According to HSE, Ca12 Mo1 O32 V7 (P1, triclinic) has a calculated minimum vertical gap between the valence and conduction bands of 2.15 eV.
According to HSE06+D3, Ag1 Ga1 Se3 Zn1 (Cm, monoclinic) has a calculated minimum vertical gap between the valence and conduction bands of 1.24 eV, a calculated band gap including spin-orbit coupling of 1.20 eV, a D_calc of 5.68 g/cm^3 and an E_hull (compound itself excluded from the hull) of 21 meV atom⁻¹.
At the HSE level, K1 Sc1 Te3 Zn1 (Cmcm, orthorhombic) shows a calculated minimum vertical gap between the valence and conduction bands of 1.77 eV, a calculated band gap including spin-orbit coupling of 1.49 eV, a D_calc of 4.64 g/cm^3 and an E_hull (compound itself excluded from the hull) of 12 meV atom⁻¹.
According to HSE, As3 K1 Sn3 (Pnma, orthorhombic) has a calculated minimum vertical gap between the valence and conduction bands of 1.08 eV and a calculated band gap including spin-orbit coupling of 0.83 eV.
At the HSE level, MnPt2Se6 (C2/m) shows a calculated minimum vertical gap between the valence and conduction bands of 0.40 eV.
At the HSE06+D3 level, Cu2 S3 Si1 (Cmc21, orthorhombic) shows a calculated minimum vertical gap between the valence and conduction bands of 2.75 eV, a D_calc of 4.08 g/cm^3 and an E_hull (compound itself excluded from the hull) of -32 meV atom⁻¹. As measured, it has a density of 3.81 g/cm³ (high-temperature form). As measured, Cu2 S3 Si1 (Cc) has a band gap of 2.56 eV (powder).
According to HSE, Ga2 Mg1 N4 Sn1 (I-4, tetragonal) has a calculated minimum vertical gap between the valence and conduction bands of 2.39 eV and a calculated band gap including spin-orbit coupling of 2.38 eV.
According to HSE, Bi2 O6 S1 (C2/c, monoclinic) has a calculated minimum vertical gap between the valence and conduction bands of 4.35 eV.
According to HSE, Ba3SrO4 (Pm-3m) has a calculated minimum vertical gap between the valence and conduction bands of 3.46 eV.
At the HSE level, SrIBr (Pnma) shows a calculated minimum vertical gap between the valence and conduction bands of 4.57 eV and a calculated band gap including spin-orbit coupling of 4.30 eV. In experiments on SrIBr (Pnma), the optical gap is 5.7 eV (78 K).
At the HSE level, δ-Ga2O3 shows a calculated minimum vertical gap between the valence and conduction bands of 4.45 eV, a calculated band gap including spin-orbit coupling of 4.33 eV, a D_calc of 6.27 g/cm^3 and an E_hull (compound itself excluded from the hull) of 40 meV atom⁻¹. When Ga2O3 (C2/m) is measured, the band gap is 4.9 eV (direct). When Ga2O3 (α (corundum type), R-3c) is measured, the density is 6.4762 g/cm³ (297 K, X-ray density). When Ga2O3 (β, C2/m) is measured, the smallest direct gap is 4.9 eV (ARPES).
At the HSE level, CaTeF6 (Fm-3m) shows a calculated minimum vertical gap between the valence and conduction bands of 5.75 eV.